## CuHf2As (space group P21/m, No. 11)
r2SCAN results
formation energy from the elements: -0.70 eV atom⁻¹

## Sn2Sr5P6 (space group Pbam, No. 55)
r2SCAN results
density: 4.06 g/cm3
energy above the convex hull of competing phases: 0 meV/atom
cohesive energy Ec: 3.79 eV atom⁻¹

## rock-salt BaO (space group Fm-3m)
r2SCAN results
hole polaron level above the VBM: 1.07 eV
self-trapped hole (STH) binding energy: 0.15 eV
depth of the small hole polaron state localised on oxygen: 1.07 eV

## Ir2Ra3O9 (space group R-3c, No. 167)
r2SCAN results
formation energy from the elements: -1.85 eV atom⁻¹

## Sb2F7 (space group P21/m, No. 11)
r2SCAN+rVV10 results
formation energy from the elements: -2.52 eV atom⁻¹

## Ca7Mg(O2)8 (space group P1)
PBEsol results
density: 3.25 g/cm3
energy above the convex hull of competing phases: 62 meV/atom

## SrIr2Ga3 (space group Cmcm)
r2SCAN results
formation energy from the elements: -0.64 eV atom⁻¹

## YHf2N3 (space group P-3m1), (10-11) surface
r2SCAN results
γ_surf: 1.99 J/m²

## Hf3SiO8 (space group I-42m)
HSE06 results
remark: without LO-TO splitting
highest-frequency Γ mode without LO–TO splitting: 859 cm⁻¹

## MoO5S (space group P4/n, No. 85)
HSE06 results
atomic volume: 11.4 A^3/atom

## V2Nb5 (space group I4/mmm, No. 139), (105) surface
PBEsol results
γ_surf: 2.31 J/m²

## UNiGa5 (space group P4/mmm)
r2SCAN results
atomic volume: 17.3 A^3/atom
measured: volume 17.32 Å³/atom (diffraction)

## NbEuNdBaO6 (space group P-1, No. 2)
r2SCAN results
density: 6.78 g/cm3
energy above the convex hull of competing phases: 39 meV/atom

## In2W3O12 (space group Pbcn), (100) surface
r2SCAN results
γ_surf: 0.44 J/m²

## Al3CuHf2 (space group R-3m, No. 166)
r2SCAN results
G: 97 GPa
Young's modulus (Y): 234 GPa

## Ta2GeC (space group P63/mmc, No. 194), (0001) surface
r2SCAN results
γ_surf: 2.27 J/m²

## chalcopyrite-type zinc germanium phosphide
evGW0 results
calculated energy gap: 2.08 eV
measured: band gap 2.0 eV (single crystal, absorption edge and electroreflectance)

## NbTaSe (space group P4/nmm, No. 129), (001) surface
rev-vdW-DF2 results
vacuum work function: 4.14 eV

## Ag2Mg3 (space group R-3m, No. 166)
r2SCAN results
density: 5.14 g/cm3
energy above the convex hull of competing phases: 14 meV/atom
cohesive energy Ec: 2.34 eV atom⁻¹
density of states at the Fermi level: 0.27 per eV per atom

## Cu18ScSr17P18 (space group P-3m1, No. 164), (10-10) surface
r2SCAN results
γ_surf: 0.84 J/m²

## In3CuAs2Se2 (space group P-4m2, No. 115), Al in an interstitial position
the study of a defect (r2SCAN+rVV10, against HSE06's band edges) results
defect formation energy (DFE) with EF at the center of the band gap, under defect-favoring growth conditions: 2.42 eV
midgap interstitial formation energy E_form relative to the elemental phase: 1.15 eV

## barium hexaboride (space group Pm-3m, No. 221), (100) surface
r2SCAN results
γ_surf: 2.45 J/m²

## FeNi15Sr16O48 (space group Cm, No. 8)
r2SCANh results
density: 5.39 g/cm3
energy above the convex hull of competing phases: 6 meV/atom

## Au2Ba (space group P6/mmm, No. 191), (10-12) surface
r2SCAN results
γ_surf: 0.65 J/m²